- gamma-gallium monoselenide: HSE06@PBE theoretical VBM–CBM gap 1.40 eV; vs measured: band gap 2.0 eV
- monoclinic YScN2 (C2/m), uniaxially strained by +1.6% along [100]: HSE06 (remark: doubtful: the step to a band edge, which was taken from another method's bands, may not hold here) theoretical VBM–CBM gap 0.92 eV
- Ag3AsS3 (C2/c), -3% uniaxial strain along [001], other dimensions held: LDA theoretical VBM–CBM gap 1.10 eV; vs measured: unstrained Ag3AsS3 (R3c): band gap 2.0 eV (approximate)
- rhombohedral NiCo3GeSi3 (R3), external pressure of 7.5 GPa: PBE theoretical VBM–CBM gap 0.00 eV
- orthorhombic CaCuOSe (Pmmm), cell parameters taken from CaCuOS: PBE+U theoretical VBM–CBM gap 0.00 eV
- orthorhombic NaMgHBr2 (Pmmm), external pressure of 1 GPa: HSE06@PBE theoretical VBM–CBM gap 4.85 eV
- Ga2AlAs3 (P3m1), -0.8% biaxial strain in the (10-10) plane: HSE06 theoretical VBM–CBM gap 1.38 eV
- wurtzite indium monoantimonide (P63mc), external pressure of 3 GPa: PBEsol0 theoretical VBM–CBM gap 0.88 eV; vs measured: InSb (sphalerite, F-43m) at ambient pressure: band gap 0.18 eV (at Γ)
- monoclinic ordered Ga0.875Al0.125N (Cm), -1.5% strain along [010], no Poisson relaxation: HSE06@PBE theoretical VBM–CBM gap 3.27 eV
- cubic bismuth sesquioxide (Fd-3m): HSE06@PBE theoretical VBM–CBM gap 3.89 eV; vs measured: Bi2O3 (phase not stated): band gap 2.8 eV (300 K, direct)
- rhombohedral Ca2Au3Sb3O8 (R32): PBE theoretical VBM–CBM gap 0.00 eV
- 14H-carborundum, external pressure of 5 GPa: PBEsol+D3 theoretical VBM–CBM gap 1.73 eV; vs measured: SiC (4H, P63mc) at ambient pressure: band gap 3.25 eV (indirect)
- brownmillerite Sr2In2O5 (Ima2): PBEsol+D3(BJ) theoretical VBM–CBM gap 1.06 eV
- orthorhombic nickel tungsten oxide (Cmmm), spins antiparallel between neighbouring (110) planes: optB88-vdW theoretical VBM–CBM gap 0.00 eV; vs measured: NiWO4 (monoclinic wolframite, P2/c): band gap 3.0 eV (powder, 300 K, optical absorption)
- wurtzite gallium(III) antimonide (P63mc), applied [1-100]–[11-20] shear of +3.38%: PBEsol theoretical VBM–CBM gap 0.00 eV; vs measured: GaSb (P63mc): band gap 0.84 eV (nanostructure, monochromated valence EELS onset)
- polar orthorhombic zirconium(IV) oxide: HSE03 theoretical VBM–CBM gap 5.28 eV; vs measured: ZrO2 (phase not stated): band gap 6.0 eV (298 K)
- monoclinic Hf2ZrGeO8 (Cm), cell parameters taken from Hf2TiGeO8: PBE0 theoretical VBM–CBM gap 6.53 eV
- monoclinic ordered Hg0.25Zn0.75S0.75Te0.25 (Cm), uniaxially strained by -0.75% along [001]: HSE06+D3(BJ)-ATM theoretical VBM–CBM gap 0.97 eV
- monoclinic ordered InTe0.25Se0.375S0.375 (Cm): HSE06@PBE theoretical VBM–CBM gap 1.00 eV
- HfTa2NbN4 (P-6m2), +3.6% biaxial strain in the (0001) plane: PBEsol theoretical VBM–CBM gap 0.00 eV
- trigonal SbBN2 (P3m1), external pressure of 4 GPa: PBE theoretical VBM–CBM gap 0.00 eV
- wurtzite beryllium monosulfide: WC theoretical VBM–CBM gap 3.46 eV; vs measured: BeS (F-43m): band gap 5.5 eV
- orthorhombic ordered W0.75Mo0.25S2 (Imm2), uniaxially strained by +1% along [100]: revTPSS theoretical VBM–CBM gap 0.83 eV; vs measured: W0.75Mo0.25S2 (alloy, P63/mmc): band gap 2.27 eV (1 layer, 300 K, scanning tunnelling spectroscopy)
- monoclinic ZrSnS4 (P2/m), external pressure of 1 GPa: PBE+D3(BJ) theoretical VBM–CBM gap 0.00 eV